monoclinic scandium tantalate (space group P21, no. 4), +1% [100] uniaxial strain, lateral dimensions fixed by GGA-PBE -> computed smallest direct gap 3.207 eV
CdZnS2 (space group P3m1) by PW91 -> computed smallest direct gap 1.406 eV
GeSi2O6 (space group C2), +2.4% biaxial strain in the (001) plane by HSE -> computed smallest direct gap 6.853 eV
In3AlO6 (space group Cm), at 4 GPa by GGA-PBEsol -> computed smallest direct gap 1.649 eV
trigonal ordered Mg0.5Zn0.5O (space group P3m1, no. 156), +1.5% biaxial strain in (0001), no Poisson relaxation by HSE06@PBE -> computed smallest direct gap 3.489 eV; vs observed: Mg0.5Zn0.5O (alloy, P63mc): band gap 4.5 eV (film)
monoclinic ordered Na0.25Li1.75O (space group Cm, no. 8), +1% biaxial strain in (010), no Poisson relaxation by HSE06@PBE -> computed smallest direct gap 5.873 eV
monoclinic Cd2InGaAl2O8 (space group Pm, no. 6) by LDA -> computed smallest direct gap 0.954 eV
tetragonal Na2CaOF2 (space group P4/mmm, no. 123), ε_biax = +0.5% in the (001) plane by HSE06@PBE -> computed smallest direct gap 3.776 eV
monoclinic ordered GeS0.125Se0.875 (space group Pm, no. 6) by HSE06@PBE -> computed smallest direct gap 1.230 eV
orthorhombic ordered In0.6Al0.4Sb (space group Imm2, no. 44), at the lattice parameters of Ga3Al2Sb5 by GGA-PBEsol -> computed smallest direct gap 0.723 eV
orthorhombic SrBaTi2O6 (space group Amm2, no. 38) by HSE -> computed smallest direct gap 3.919 eV; vs observed: SrBaTi2O6 (alloy, Pm-3m): smallest direct gap 3.96 eV (film, optical transmittance)
monoclinic WSi3O8 (space group C2, no. 5), +2% [001] uniaxial strain, lateral dimensions fixed by HSE06@PBE -> computed smallest direct gap 2.766 eV